Simulation summary

defect chalcopyrite CdAl2Se4 in I-4 was studied in G0W0 with spin-orbit coupling, where its computed band gap equals 3.6 eV. Measurements on it find a band gap of 2.95 eV (single crystal, 295 K, transmittance and reflectance).

Within DD-r2SCANH with spin-orbit coupling, KSrNb2O6F in Ima2 is found to have a computed band gap of 5.6 eV.